As measured, Se (P3121) has a highest zone-centre phonon of 236 cm⁻¹ (chain-structured selenium, powder, Raman spectroscopy). According to r²SCAN+D3(BJ), gray Se (remark: without LO-TO splitting) has a highest Γ-point phonon frequency of 235 1/cm.